Computed values

trigonal MoCrCN [P3m1], biaxially strained by -2% in the (0001) plane / DFT-PBEsol / density of states at the Fermi level 0.700 states/eV per atom / mean Fermi velocity 2.160 10⁵ m/s / spin polarisation near the Fermi level 54.23 % / largest spin moment on one atom 0.721 μB / energy relative to the unstrained cell 6.105 meV/atom / mean in-plane stress, positive in tension -4.951 GPa
rutile hafnium oxide, biaxially strained by +1.2% in the (001) plane / DFT-PBE / volume 12.9 Å³ per atom [experiment: unstrained HfO2 (P21/c): volume = 11.53 Å³/atom (diffraction)]
LiPd [P-6m2] / DFT-r2SCAN / density of states within about 0.2 eV of the Fermi level 0.283 states/eV per atom / mean Fermi velocity 8.044 10⁵ m/s
tetragonal SnZr3O8 [I-42m] / DFT-PBE / volume 11.6 Å³ per atom
ordered W0.5Mo0.5S2, atomically thin sheet, uniaxially strained by +1.5% along a shortest lattice vector, transverse dimensions unchanged / DFT-PBEsol / ionization potential 5.90 eV
tetragonal GaInSc3N5 [I4mm], [001] axis strained by +1%, remaining dimensions unchanged / DFT-PBEsol / energy relative to the unstrained cell 0.954 meV/atom / uniaxial stress, positive in tension 3.109 GPa
orthorhombic VWO4 [Cmmm] / DFT-PBE / density of states within about 0.2 eV of the Fermi level 0.442 states/eV per atom / spin polarisation near the Fermi level 59.05 % / largest spin moment on one atom 1.674 μB
tetragonal SnHfPb2O6 [P4mm] / MACE-MPA-0 (machine-learned potential) / volume 14.4 Å³ per atom
trigonal TaSi2CGe2 [P3m1] / DFT-PBEsol / formation energy 0.28 eV per atom
trigonal Mn2MgTe3 [P-3m1] / DFT-PBEsol / net magnetic moment 0.00 μB per atom
cubic IrIn [Pm-3m] / PET-OMat-S (machine-learned potential) (remark: without LO-TO splitting) / highest zone-center phonon frequency 153 cm⁻¹
TiS2 [I-42d], at 1.5 GPa / DFT-PBEsol / lattice constant a 5.199 Å / lattice constant c 9.929 Å / density 2.771 g/cm³ / mean distance to the nearest neighbour 2.253 Å / shortest distance from Ti to its first shell of neighbours 2.253 Å / longest distance from Ti to its first shell of neighbours 2.253 Å [experiment: TiS2 (hexagonal, P-3m1) at ambient pressure: density = 3.22 g/cm³]
monoclinic WNbAsP3 [Cm] / DFT-PBEsol / elastic Debye temperature 489.0 K
K2Te [Fm-3m], +0.5% biaxial strain in the (110) plane / MACE-MPA-0 (machine-learned potential) / volume 46.7 Å³ per atom [experiment: unstrained K2Te (Fm-3m): volume = 46.50 Å³/atom (diffraction)]
rhombohedral PbSrF4 [R-3m] / DFT-PBE / lowest optical phonon at the zone centre (negative if imaginary) 60.92 cm⁻¹
tetragonal HgPdSr2O4 [P4/mmm] / DFT-PBEsol (remark: doubtful) / density of states within about 0.2 eV of the Fermi level 0.225 states/eV per atom